First-principles data

| Formula | Symmetry | Case | Theory | Remark | Volume per atom [Å3/atom] | experiment |
|---|---|---|---|---|---|---|
| GeSc4STe6 | P-3m1 | - | r²SCAN+rVV10 | - | 27.8 | - |
| zinc hexafluorostannate | R3̄ | - | PET-MAD-S 1.6 (machine-learned potential) | - | 11.1 | - |
| SnGeSi₄ | P3m1 | +0.8% uniaxial strain parallel to [0001] | LDA | - | 22.0 | - |
| TiPt₃S₃Se₅ | Pm | - | HSE06+D3(BJ) | - | 19.4 | - |
| B₃N₂As | P3m1 | 8 GPa | LAK | - | 8.2 | - |
| CaPtN | P4/mmm | - | PET-MAD-S 1.6 (machine-learned potential) | - | 16.7 | - |
| cubic rubidium magnesium trichloride | - | (110)-plane biaxial strain: +1% | PET-OMAD-S+D3(BJ) (machine-learned potential) | - | 23.9 | unstrained RbMgCl3 (P63/mmc): volume 25.54 Å³/atom (diffraction) |
| Ge₅SnS₅Te | P3m1 | - | rVV10 | - | 25.0 | - |
| SnSi₂ | I4̄m2 | (001)-plane biaxial strain: +2% | LDA | - | 24.7 | - |
| BaCaAs₂ | P6̄m2 | +2% uniaxial strain parallel to [11̄00] | SG4 | - | 30.6 | - |
| AsNbO₄ | Cmc2₁ | - | r2SCAN | - | 13.1 | - |
| strontium aluminum niobate | Fm3̄m | - | LDA | - | 11.4 | - |
| Ni₈Sn | I4/mmm | (001)-plane biaxial strain: +1.5% | HSE03 | doubtful: it relaxed to a cell whose proportions differ from the given one's by over 8% | 12.2 | - |
| Al2PAs | R3m | +0.75% biaxial strain in the (0001) plane | r2SCAN | - | 21.9 | - |
| HgPb₃Se₃Te | R3m | 6 GPa | B1WC | - | 24.2 | - |
| Rb₂LuGaBr₃Cl₃ | P1 | - | PET-OMAD-S (machine-learned potential) | - | 32.0 | - |